Simulation summary

## Fr2HgF2Cl2 (space group I4/mmm)
PET-MAD-S 1.6 (machine-learned potential) results
volume per atom: 28 Å^3/atom

## CaPtGe (space group P21/c)
PBEsol results
volume per atom: 20 Å^3/atom
lab value: CaPtGe (Pnma): volume = 19.59 Å³/atom (diffraction)

## orthorhombic Cd3 Hg2 Te5 (space group Imm2, #44)
Stillinger-Weber (force field) results
volume per atom: 34 Å^3/atom

## Ir7NiSn3Ge (space group Cm)
r²SCAN results
volume per atom: 15 Å^3/atom

## rhombohedral Be3 S1 Te3 Zn1 (space group R3m, #160)
optPBE-vdW results
volume per atom: 22 Å^3/atom

## monoclinic Mg1 Pb1 Se3 Sn1 (space group C2, #5)
PBEsol results
remark: doubtful: it relaxed to a cell whose proportions differ from the given one's by over 8%
volume per atom: 25 Å^3/atom

## orthorhombic Co2 Cr1 (space group Cmcm, #63)
MEAM (force field) results
volume per atom: 11 Å^3/atom

## orthorhombic In2 P4 Sr3 (space group Pnnm, #58)
HSE06 results
volume per atom: 27 Å^3/atom

## rhombohedral Sb1 Sc2 Se1 (space group R-3m, #166)
MACE-MPA-0 (machine-learned potential) results
volume per atom: 23 Å^3/atom

## HfZrSn2Se8 (space group P-1)
r2SCAN+D3(BJ) results
volume per atom: 26 Å^3/atom

## hexagonal Cu3 Mg2 P1 (space group P63/mmc, #194)
r²SCAN results
volume per atom: 14 Å^3/atom

## trigonal Ca1 F6 In1 Li1 (space group P3, #143)
SevenNet-l3i5 (machine-learned potential) results
volume per atom: 11 Å^3/atom

## trigonal Pt7 Zn2 (space group P-31m, #162)
SOGGA11 results
volume per atom: 15 Å^3/atom

## orthorhombic Rh1 Ta1 Zn2 (space group Cmm2, #35)
HSE06 results
volume per atom: 15 Å^3/atom

## rhombohedral F6 K1 Pt1 (space group R-3m, #166)
r²SCAN results
volume per atom: 15 Å^3/atom

## monoclinic Ca2 In1 La1 S4 (space group P2/m, #10)
HSE06 results
volume per atom: 26 Å^3/atom